Calculated properties

Formula & Symmetry & Case & Functional & Remark & Result & measured \\
\hline
Ga2Fe3 & R-3m, rhombohedral & - & PET-OMat-S (machine-learned potential) & - & single-crystal elastic constant C44 41.02 GPa; Poisson's ratio (Hill) 0.331; longitudinal sound speed in the polycrystalline material 4.658 km/s; transverse acoustic velocity v_T in polycrystalline form 2.342 km/s; Debye characteristic temperature from elastic data 335.6 K & - \\
Rh2RuZr3(10-10) surface & P-3m1, trigonal & t_film = 8.0 Å & DFT-LDA & - & E_vac − E_F 3.9 eV & - \\
Rh2Au2Ge2Se7S & Cm, monoclinic & - & MACE-MPA-0 (machine-learned potential) & - & volume per atom 22 Å³/atom & - \\
IrRu3(100) surface & Pmmn, orthorhombic & t_film = 8.5 Å & DFT (PBEsol) & - & E_vac − E_F 5.3 eV & - \\
Sc3Ir2Cu & Cmmm & neutral He interstitial, 24-atom cell, from the pure elements & vdW-DF2 & doubtful: it includes the strain energy of another functional's geometry & E_f 2.8 eV & - \\
ZnCdMgS3(10-10) surface & P6_3mc, hexagonal & t_film = 6.9 Å & HSE06 hybrid DFT & - & calculated minimum direct energy gap 1.298 eV & - \\
TiZrO4 & I4_1md, tetragonal & - & HSE06 hybrid DFT & - & E_f -3.3 eV/atom & TiZrO4 (orthorhombic alpha-PbO2 type, disordered, Pbcn): formation enthalpy = -2015 kJ/mol (powder, 298 K, oxide-melt solution calorimetry with tabulated oxide enthalpies) \\
Sr7Pd2Ag2 & Imm2 & neutral Ag-on-Sr antisite (next to 3 Ag), 33-atom cell & DFT (PBEsol) & - & density of states within about 0.4 eV of the Fermi energy 0.565 states/eV per atom & - \\
Pt3Sn2S3Se7 & P3m1, trigonal & In_Sn (next to 6 Se), site fraction 1/6 & TM & - & density of states within about 0.4 eV of the Fermi energy 0.197 states/eV per atom & - \\
alpha-FeSi2 & - & - & vdW-DF-cx & - & density of states within about 0.4 eV of the Fermi energy 0.413 states/eV per atom & - \\
Al3CoSc2(10-10) surface & P6_3/mmc, hexagonal & t_film = 9.1 Å & EV93 & - & E_vac − E_F 3.2 eV & - \\
Fe4LuGe2(100) surface & P4_2/mnm, tetragonal & t_film = 3.5 Å & r2SCAN meta-GGA & - & magnetic moment per atom 1.3 μB/atom & - \\
InRhIrZr & I-4m2, tetragonal & neutral V_Ir, 32 atoms per supercell & r2SCAN meta-GGA & - & mean outward displacement of first-shell atoms from the defect site -0.020 Å; maximum host-atom displacement 0.080 Å & - \\
Ag3CoC6N6 & P-31m, trigonal & neutral N_C, 32 atoms per supercell & r2SCAN meta-GGA & - & M_tot per cell 1 μB; highest spin magnetic moment among all atomic sites 0.666 μB & - \\
Li8Pb3 & C2/m & (110) surface, 4.0 Å film & HISS & - & calculated E_gap 0.0 eV & - \\
Cu4InGaAl2S8 & Amm2 & - & SevenNet-0 (machine-learned potential) & - & volume per atom 19 Å³/atom & - \\
In2Au & Fm-3m, cubic & - & HSE06 hybrid DFT & - & density of states within about 0.2 eV of the Fermi energy 0.307 states/eV per atom; Fermi velocity averaged over the Fermi surface 13.21 10⁵ m/s & - \\
L12 Pd3V(111) surface & - & t_film = 8.9 Å & r2SCAN+rVV10 & - & surface energy γ 2.0 J m⁻² & - \\
Ag3FrS2 & P-3m1, trigonal & - & DSH & - & calculated largest spacing between adjacent energy levels near the Fermi level 3.954 eV; calculated occupied-unoccupied gap 3.954 eV & - \\
Hf3RhCo2Al3 & - & (10-10) film, about 12 Å thick (on the ordered crystal's own axes), with Zr for the outermost Hf & HSE06 hybrid DFT & - & E_vac − E_F 3.9 eV & - \\
CaPdGe & P21/c & (010) surface, 5.7 Å film & r2SCAN meta-GGA & - & density of states within about 0.2 eV of the Fermi energy 0.567 states/eV per atom & - \\
Co4SrBaO6 & C2/m, monoclinic & - & HSE06 hybrid DFT & - & volume per atom 14 Å³/atom & - \\
TiSc4Sb5 & I4/mmm, tetragonal & - & r2SCAN meta-GGA & - & density of states within about 0.2 eV of the Fermi energy 0.372 states/eV per atom & - \\
WHfN2 & P-6, hexagonal & Mo_W (3-fold site), dopant: Mo, 16.7% & r2SCAN meta-GGA & - & density of states within about 0.4 eV of the Fermi energy 0.151 states/eV per atom & - \\
Co4NbSc & F-43m, cubic & Zn_Co, site fraction 1/16 & SOGGA11 & doubtful: it includes the strain energy of another functional's geometry & substitutional energy 0.3 eV & - \\
Mo4W2Ta2Ti(100) surface & C2/m, monoclinic & t_film = 12.8 Å & vdW-DF3-opt2 & doubtful: it includes the strain energy of another functional's geometry & surface energy γ 3.4 J m⁻² & - \\
MgBa2P2 & Ibam, orthorhombic & O_P, site fraction 1/12 & vdW-DF2 & doubtful: it includes the strain energy of another functional's geometry & substitutional energy -1.3 eV & - \\
PbSrSTe & R3m, rhombohedral & - & mBJ & - & calculated E_gap 2.4 eV & - \\
Ga8Se3S5 & P1, triclinic & neutral V_Se (site 1 of 3), 32 atoms per supercell & PBEsol+D3(BJ) & - & calculated largest spacing between adjacent energy levels near the Fermi level 0.514 eV; calculated occupied-unoccupied gap 0.514 eV & - \\
Fe4YAs2(100) surface & P4_2/mnm, tetragonal & t_film = 7.1 Å & DFT (PBEsol) & - & density of states within about 0.2 eV of the Fermi energy 0.855 states/eV per atom; spin polarization near the Fermi level 12.92 %; highest spin magnetic moment among all atomic sites 2.185 μB & - \\
Ni4Pt2Co(11-20) surface & R3m, rhombohedral & t_film = 6.5 Å & DFT-LDA & doubtful: it includes the strain energy of another functional's geometry & surface energy γ 2.9 J m⁻² & - \\
MoSi7C8 & P3m1, trigonal & - & GFN1-xTB (tight binding) & - & density of states within about 0.4 eV of the Fermi energy 0.124 states/eV per atom & - \\